Crystal	Space group	Case	Functional	Remark	Highest-frequency Γ mode without LO–TO splitting [1/cm]	experiment
Mo4S7Te	R3m	-	DFT-PBEsol	without LO-TO splitting	441	-
CaPd3B	P4mm	+1.5% shear strain between [001] and [110]	DFT-PBEsol	without LO-TO splitting	531	-
perovskite Ti3AlC	-	-	HSEsol	without LO-TO splitting	737	-
cubic strontium ferrate(IV)	-	+4.5% uniaxial strain along [001]	DFT-HSE06	without LO-TO splitting	544	unstrained SrFeO3 (cubic perovskite, Pm-3m): highest zone-centre phonon = 559 cm⁻¹ (300 K, far-infrared ellipsometry)
AgCu2VSe4	P-42m	-	DFT-PBEsol	without LO-TO splitting	338	-
vacancy-ordered double perovskite rubidium hexachlorostannate	-	-2% uniaxial strain along [001]	DFT-r2SCAN	without LO-TO splitting	311	Rb2SnCl6 (Fm-3m): highest zone-centre phonon = 318 cm⁻¹ (at room temperature, by Raman spectroscopy, on small crystals)
SrCa2NP	P4/mmm	-	DFT-r2SCAN	without LO-TO splitting	359	-
CdNiC2O6	R-3	+2% biaxial strain in the (0001) plane	SevenNet-0 (machine-learned potential)	without LO-TO splitting	1339	-
AgCuHgPbSe4	I-4	-	DFT-PBEsol	without LO-TO splitting	198	-
Mg6HfO8	Fm-3m	-	PET-OMat-S (machine-learned potential)	without LO-TO splitting	671	-
Li2LaAlO4	I-42m	+1.6% biaxial strain in the (110) plane	r2SCAN+D3(BJ)	without LO-TO splitting	697	-
Ca4SSe3	Cmmm	-	DFT-PBEsol	without LO-TO splitting	266	-
CsRbZn2As2	P-3m1	-	PET-OMat-S (machine-learned potential)	without LO-TO splitting	213	-
Mg2Cu3Bi	R-3m	-	DFT-r2SCAN	without LO-TO splitting	279	-
FeTl3	P42/mnm	-	MACE-MPA-0 (machine-learned potential)	without LO-TO splitting	170	-
In3AlAs4	P3m1	+1.5% biaxial strain in the (0001) plane	DFT-HSE06	without LO-TO splitting	352	-
D03 Fe3Ga	-	+6.75% shear strain between [001] and [110]	DFT-HSE06	doubtful: the cells may be in different spin or electronic states, so their differences needn't come from the stated change; without LO-TO splitting	280	-
super-Cmcm indium antimonide	-	+2.4% uniaxial strain along [001]	DFT-PBEsol	without LO-TO splitting	138	unstrained InSb (zinc blende, F-43m): highest zone-centre phonon = 180 cm⁻¹ (Raman spectroscopy)
beta-strontium bromide	Fm-3m	-	PET-OMAD-S+D3(BJ) (machine-learned potential)	without LO-TO splitting	118	-
TiNbNi2Zn2	P-3m1	at 20 GPa	DFT-HSE06	without LO-TO splitting	355	-
CoWF6	R-3	-	DFT-PBEsol	without LO-TO splitting	579	-
Zr2CuAs4	P-4m2	-	MACE-MPA-0 (machine-learned potential)	without LO-TO splitting	217	-
Ag2CdSiSe3Te	Cm	-1.5% biaxial strain in the (100) plane	DFT-r2SCAN	without LO-TO splitting	409	-
Ba3Ti2O7	Fmm2	-0.75% uniaxial strain along [010]	DFT-r2SCAN	without LO-TO splitting	630	-